{"compound": "SrSnO2", "space_group": "R3m", "method": "GW (G₀W₀@PBE)", "calculated energy gap [eV]": 2.7}
{"compound": "IrPtSi2", "space_group": "P21/m", "system": "+1.5% biaxial strain in the (001) plane", "method": "WC", "calculated energy gap [eV]": 0.0}
{"compound": "tetragonal SnHfSrBaO6", "space_group": "P4/n", "method": "HSE06@PBE", "calculated energy gap [eV]": 5.9}
{"compound": "TiSn2Se6", "space_group": "R-3", "system": "-1% biaxial strain in the (0001) plane", "method": "PBE+D3(BJ)", "calculated energy gap [eV]": 0.0}
{"compound": "tetragonal CaK2H2Br2", "space_group": "P4/mmm", "method": "AM05+U", "calculated energy gap [eV]": 3.4}
{"compound": "cubic WO3", "system": "+1.2% uniaxial strain parallel to [111]", "measured": "unstrained WO3 (phase not stated): band gap = 2.8 eV (orthorhombic)", "method": "GW (G₀W₀@PBEsol)", "calculated energy gap [eV]": 1.1}
{"compound": "BaSrMg4Sb4", "space_group": "P-3m1", "system": "on the lattice of BaSrMg4Bi4", "method": "DFT-PBE", "calculated energy gap [eV]": 0.9}
{"compound": "monoclinic Al2PAs", "space_group": "Cm", "method": "PBE0", "calculated energy gap [eV]": 2.8}
{"compound": "cubic perovskite SnPbO3", "measured": "SnPbO3 (Fd-3m): band gap = 2.8 eV (powder, UV-vis diffuse reflectance)", "method": "GW (G₀W₀@PBE)", "calculated energy gap [eV]": 2.2}
{"compound": "hexagonal HfSiC2", "space_group": "P63mc", "method": "HSE06@PBE", "calculated energy gap [eV]": 1.9}
{"compound": "monoclinic Sr3BaSi4N8", "space_group": "Cm", "system": "-1.5% isotropic strain within the (001) plane", "method": "HSE06@PBE", "calculated energy gap [eV]": 4.1}
{"compound": "MgHgF4", "space_group": "Cmmm", "method": "DFT (LDA)", "calculated energy gap [eV]": 2.1}
{"compound": "NaCuSe", "space_group": "P4/nmm", "system": "+1.6% biaxial strain in the (110) plane", "method": "mBJ", "calculated energy gap [eV]": 1.3}
{"compound": "orthorhombic Ge2SSe", "space_group": "Pmm2", "measured": "Ge2SSe (alloy, Pnma): band gap = 1.28 eV (optical absorption)", "method": "revPBE", "remark": "doubtful: the gap is so narrow that the bands may be crossed or inverted", "calculated energy gap [eV]": 0.1}
{"compound": "zinc-blende GaBi", "space_group": "F-43m", "method": "vdW-DF-C09", "calculated energy gap [eV]": 0.0}
{"compound": "4H-ZnSe", "space_group": "P63mc", "system": "+2.4% isotropic strain within the (0001) plane", "measured": "unstrained ZnSe (F-43m): band gap = 2.6 eV (0 K)", "method": "PBE0@PBE", "calculated energy gap [eV]": 2.9}
{"compound": "V2MnCoAs2", "space_group": "R3m", "system": "-1.5% biaxial strain in the (11-20) plane", "method": "HSEsol", "calculated energy gap [eV]": 1.1}
{"compound": "CaCrF4", "space_group": "I4/mcm", "system": "spins alternating (101) planes", "method": "DFT-PBEsol", "calculated energy gap [eV]": 1.8}
{"compound": "tetragonal ZnPtO2", "space_group": "P4/nmm", "system": "-0.75% isotropic strain within the (001) plane", "method": "HSE06@PBE", "calculated energy gap [eV]": 2.2}
{"compound": "orthorhombic Ag2SO4", "space_group": "Fddd", "system": "-1% isotropic strain within the (100) plane", "measured": "Ag2SO4 (Fddd): optical gap = 3.86 eV (at room temperature, by diffuse reflectance, on a polycrystalline sample)", "method": "DFT-PBEsol", "calculated energy gap [eV]": 1.1}
{"compound": "trigonal Al2GaPAs2", "space_group": "P3m1", "system": "+1.5% isotropic strain within the (0001) plane", "method": "WC", "calculated energy gap [eV]": 0.8}
{"compound": "tetragonal NbTa2K3O9", "space_group": "P4/mmm", "system": "+2% biaxial strain parallel to (110), zero out-of-plane strain", "method": "DFT-PBEsol", "calculated energy gap [eV]": 1.5}
{"compound": "Hf3Pt", "space_group": "P63/mmc", "system": "at 10 GPa", "method": "DFT-r2SCAN", "calculated energy gap [eV]": 0.0}
{"compound": "zinc-blende CdTe", "space_group": "F-43m", "measured": "band gap = 1.45 eV (bulk)", "method": "GW (G₀W₀@PBE)", "calculated energy gap [eV]": 1.6}